DFT results

crystal & space group & system & method & remark & result & measured \\
\hline
IrAsTe & P213 & - & DFT-HSE06 & - & calculated maximum bandgap in the neighbourhood of the Fermi energy 1.473 eV; calculated energy gap between occupied and unoccupied states 1.473 eV & - \\
ScLaB2O6 & R-3 & substitutional barium impurity at the lanthanum site, 1 of 4 replaced & DFT-PBEsol & - & cell spin magnetic moment 0.998 μB; highest spin moment of any atom 0.060 μB & - \\
SnGaBaSb3(010) surface & P21/m & d_slab = 4.5 Å & DFT-PBEsol & - & IP 3.78 eV & - \\
Ag3AuSc2 & P4mm & substitutional indium impurity at the gold site, 1 of 4 replaced & HSE12 & - & density of states within about 0.4 eV of the Fermi energy 0.210 states/eV per atom & - \\
RuScSr2O6 & R-3 & neutral oxygen vacancy, pure-element reservoirs, 30-atom supercell & MACE-MPA-0 (machine-learned potential) & not the ground state & ΔEf 3.48 eV & - \\
In6AuNiCoPd & Pm & - & DFT-r2SCAN & - & crystallographic density Dx 9.543 g cm⁻³; mean distance to the closest neighbouring atom 2.705 Å; cell length a 5.496 Å; lattice constant b 4.503 Å; c-axis lattice parameter 7.806 Å; conventional unit cell angle β 90.92 degrees & - \\
Al4PtPd5Ca2 & Cmmm & - & SevenNet-0 (machine-learned potential) & - & B0 110 GPa & - \\
two-layer pseudowollastonite (CaSiO3) & C2/c & B substituting for Si (site 1 of 2), 1 in 6 & r2SCAN+rVV10 & doubtful: it includes the strain energy of another functional's geometry & substitution energy 3.51 eV & - \\
Fe4Nb5Si4 & I4/m & neutral silicon vacancy, pure-element reservoirs, 26-atom supercell & DFT-r2SCAN & - & ΔEf 1.46 eV & - \\
Au3Yb & Pmmn & - & DFT-r2SCAN & - & cell volume per atom 19.0 Å^3/atom & volume = 18.70 Å³/atom (diffraction) \\
BiCdCsBr6 & P312 & - & DFT-PBEsol & without LO-TO splitting & maximum zone-center phonon frequency (no LO-TO splitting) 161 cm⁻¹ & - \\
ordered SiS0.5Se1.5 & Cm & substitutional iodine impurity at the selenium site (site 1 of 3), 1 of 24 replaced & HSE06+D3 & - & calculated maximum bandgap in the neighbourhood of the Fermi energy 1.960 eV; calculated energy gap between occupied and unoccupied states 0.795 eV; cell spin magnetic moment 1 μB; highest spin moment of any atom 0.132 μB & - \\